Simulation summary

NaLu2TaO6 (R3); DFT-HSE06; computed direct band gap 6.36 eV
In6PbI10 (P-31c); DFT-HSE06; computed direct band gap 1.57 eV
Nd2O2Se (P-3m1); DFT-HSE06 (remark: 4f levels left out); computed direct band gap 3.63 eV
Ca2SeS (R-3m); DFT-HSE06; computed direct band gap 3.95 eV
ReNaH8 (Amm2); DFT-r2SCAN; computed direct band gap 3.60 eV
Zn3LiRbS4 (I-4m2); HSEsol; computed direct band gap 2.83 eV; volumetric mass density 3.72 g/cc
silver orthogermanate (P42/nmc); DFT-r2SCAN; computed direct band gap 0.95 eV
Bi2HgRa2 (Ibam); DFT-HSE06; computed direct band gap 0.36 eV
ScSr2O3I (P4/nmm); DFT-HSE06; computed direct band gap 4.98 eV
Sn2CaCl6 (Amm2); DFT-HSE06; computed direct band gap 3.65 eV
ScLaCaO4 (Cmc21); DFT-PBE; computed direct band gap 3.74 eV
hexagonal lanthanum chloride (P63/m); DFT-HSE06; computed direct band gap 5.78 eV; vs experiment: optical gap 6.53 eV (10 K, luminescence excitation spectrum)
B3 magnesium selenide; DFT-HSE06; computed direct band gap 3.67 eV; vs experiment: band gap 4.05 eV (zinc blende, 300 K)
ScLiK2F6 (R-3m); DFT-HSE06; computed direct band gap 9.30 eV; volumetric mass density 2.80 g/cc; energy relative to the most stable decomposition products 15 meV atom⁻¹
TaMgO2N (Cc); DFT-HSE06; computed direct band gap 4.16 eV; volumetric mass density 7.50 g/cc; energy relative to the most stable decomposition products 92 meV atom⁻¹
Gd2O2Te (P-3m1); DFT-HSE06; computed direct band gap 1.66 eV